Simulation summary

According to BLYP, TiFe3Tl2 (space group P4/mmm) (remark: doubtful: it includes the strain energy of another functional's geometry) has a ΔE_f of 0.4 eV atom⁻¹.
According to BEEF-vdW, Ni3Cu7 (space group C2/m) (remark: doubtful: it includes the strain energy of another functional's geometry) has a ΔE_f of 0.0 eV atom⁻¹.
According to r2SCAN+rVV10, Pd2Te3 (space group R-3m) has a ΔE_f of -0.3 eV atom⁻¹.
At the PBEsol level, CsSnBiBr6 (space group P312) shows a ΔE_f of -1.2 eV atom⁻¹.
At the TM level, Au3In4 (space group C2/m) shows a ΔE_f of -0.2 eV atom⁻¹.
According to PET-OMAD-S (machine-learned potential), CdSnSTe (space group P21/m) has a ΔE_f of -0.4 eV atom⁻¹.
According to OFR2, Zr6CrSb2 (space group P-62m) has a ΔE_f of -0.5 eV atom⁻¹.
At the PET-MAD-S 1.6 (machine-learned potential) level, WRu2Pt (space group Amm2) shows a ΔE_f of -0.1 eV atom⁻¹.
At the PBEsol level, Ga4AlAs2Sb3 (space group Imm2) shows a ΔE_f of -0.2 eV atom⁻¹.
According to r²SCAN, Nb2TaAl (space group P4/mmm) has a ΔE_f of -0.2 eV atom⁻¹.
According to PET-OMat-S (machine-learned potential), V5S6 (space group P-31c) has a ΔE_f of -0.9 eV atom⁻¹.
According to PET-OMAD-S (machine-learned potential), InGaN2 (space group P3m1) has a ΔE_f of -0.2 eV atom⁻¹.
At the PBEsol level, Y2Sn3 (space group Cmcm) shows a ΔE_f of -0.6 eV atom⁻¹.
According to r²SCAN, C15 ZrZn2 (space group Fd-3m) has a ΔE_f of -0.3 eV atom⁻¹. When ZrZn2 (Fd-3m) is measured, the formation enthalpy is -148 kJ/mol (298 K).
At the PBEsol level, K3BAs2 (space group C2/c) shows a ΔE_f of -0.3 eV atom⁻¹.
At the PET-OMat-S (machine-learned potential) level, ZrPd2CoSi4 (space group Pm) (remark: doubtful: it relaxed to a cell whose proportions differ from the given one's by over 8%) shows a ΔE_f of -0.5 eV atom⁻¹.
According to LDA, Ba3FeSb2O6 (space group P-3m1) (remark: doubtful: it includes the strain energy of another functional's geometry) has a ΔE_f of -2.1 eV atom⁻¹.
At the PET-OMat-S (machine-learned potential) level, FeTi2Te4 (space group C2/m) shows a ΔE_f of -0.5 eV atom⁻¹.
At the r²SCAN level, SrCa3Ti4O12 (space group Amm2) shows a ΔE_f of -3.5 eV atom⁻¹.
At the PET-OMat-S (machine-learned potential) level, Sn2Pb3Se2Te3 (space group R-3m) shows a ΔE_f of -0.4 eV atom⁻¹.
At the r2SCAN-L level, Nb3Al (space group P4/mmm) shows a ΔE_f of -0.2 eV atom⁻¹. In the lab, Nb3Al (Pm-3n) shows a formation enthalpy of -0.2 eV/atom (powder, 298 K, Knudsen effusion vapour pressure).
At the PET-OMat-S (machine-learned potential) level, beta-ZrSi (space group Cmcm) shows a ΔE_f of -0.9 eV atom⁻¹. Experimentally, ZrSi (phase not stated) has a formation enthalpy of -154.81 kJ/mol (298 K).
At the HSE06 level, PdNi12Ag3 (space group P4/mmm) (remark: doubtful: it includes the strain energy of another functional's geometry) shows a ΔE_f of 0.1 eV atom⁻¹.
At the RPA@r2SCAN level, VGaO2 (space group R-3m) shows a ΔE_f of -1.8 eV atom⁻¹.
According to HSE06, Ca2Al3Ga5 (space group P2) (remark: doubtful: it includes the strain energy of another functional's geometry) has a ΔE_f of -0.3 eV atom⁻¹.
According to HSE06, Ru2Co3PtAl2 (space group Pmmm) (remark: doubtful: it relaxed to a cell whose proportions differ from the given one's by over 8%) has a ΔE_f of 0.0 eV atom⁻¹.
At the vdW-DF-cx level, Mg3IrO6 (space group R-3) (remark: doubtful: it includes the strain energy of another functional's geometry) shows a ΔE_f of -2.1 eV atom⁻¹.
According to HSE06+D3(BJ), Hf2Ta2Se7Te (space group Pm) (remark: doubtful: it includes the strain energy of another functional's geometry) has a ΔE_f of -1.1 eV atom⁻¹.
According to r²SCAN, TaVZr2Se8 (space group P-1) (remark: doubtful: it includes the strain energy of another functional's geometry) has a ΔE_f of -1.2 eV atom⁻¹.
At the MACE-MPA-0 (machine-learned potential) level, Sc4IrCu3 (space group P4/mmm) shows a ΔE_f of -0.5 eV atom⁻¹.
According to PBEsol, Hf4VCrN4 (space group Cm) has a ΔE_f of -1.4 eV atom⁻¹.
At the OFR2 level, ScV2B6 (space group P63/mmc) shows a ΔE_f of -0.8 eV atom⁻¹.